Simulation summary

intermetallic ScCr$_{2}$Co (No. 99) by r²SCAN → theoretical density 6.01 g/cc, formation energy with respect to competing phases 51 meV atom⁻¹, E$_{coh}$ per atom 4.03 eV atom⁻¹, D(E$_{F}$) 0.24 per eV per atom
intermetallic Mg$_{12}$Co$_{3}$Ru$_{5}$ (No. 146), double counting: fixed, bands: pbesol, kelvin: 600 by PBEsol+DMFT at 600 K with a fixed double counting → proportion of states on the magnetic ions at the poorer edge of the DMFT band gap, defined as 0 if the gap is absent or set by a broad band 0.00 %
barium osmium carbide Ba$_{2}$OsC$_{2}$ (No. 62) by r²SCAN → theoretical density 6.97 g/cc, formation energy with respect to competing phases 42 meV atom⁻¹, E$_{coh}$ per atom 5.53 eV atom⁻¹, D(E$_{F}$) 0.34 per eV per atom
ordered CuTe$_{0.2}$S$_{0.8}$ (No. 2) by r2SCAN+rVV10 → volume 18 A^3/atom
magnesium scandium zirconium nitride MgScZrN$_{3}$ (No. 44) by AFQMC on cohesion (with the RPA's size correction) → AFQMC atomization energy per atom 6.15 eV atom⁻¹, correlation share of E$_{coh}$ 40 %
As2O3 (P321), (20-21) surface by r2SCAN+rVV10 → γ$_{surf}$ 0.1 J/m2
intermetallic TcAu$_{2}$Tl$_{5}$ (No. 11) by r²SCAN → theoretical density 12.38 g/cc, formation energy with respect to competing phases 49 meV atom⁻¹, E$_{coh}$ per atom 2.93 eV atom⁻¹, D(E$_{F}$) 0.48 per eV per atom
Fe21Ti9O40 (P1) by r2SCAN+U → largest atomic magnetic moment 3.92 μB, magnetization 1.14 T, energy by which FM order is favored over the best competing order -24 meV per magnetic atom
Zn3Ge3N4 (I212121) by r²SCAN → volume 13 A^3/atom
magnesium tantalum nitride MgTa$_{2}$N$_{4}$ (No. 13) by r²SCAN → theoretical density 9.03 g/cc, formation energy with respect to competing phases 122 meV atom⁻¹, E$_{coh}$ per atom 6.43 eV atom⁻¹
LiMgVO4 (Cmcm) by HSE06 → calculated direct band gap 5.21 eV [experimental value: band gap = 3.43 eV (powder, UV-Vis diffuse reflectance)]
SiSe$_{3}$ (No. 4) by r2SCAN+rVV10 → volume 30 A^3/atom